Calculated properties

CaCdVO4 (space group Cm)
functional: r²SCAN+D3(BJ)
largest on-site spin moment: 0.858 μB

Rb4RhO4 (space group C2/m)
functional: SCAN0
largest on-site spin moment: 1.753 μB

LuGdO4 (space group Cm)
functional: HSE
largest on-site spin moment: 6.851 μB

MnTe (space group Cmc2₁, #36), under biaxial strain of -1.2% in the (100) plane
functional: LDA
largest on-site spin moment: 4.459 μB
measured: unstrained MnTe (P63/mmc): ordered moment 4.35 μB (single crystal, for Mn, single-crystal neutron diffraction at 90 K)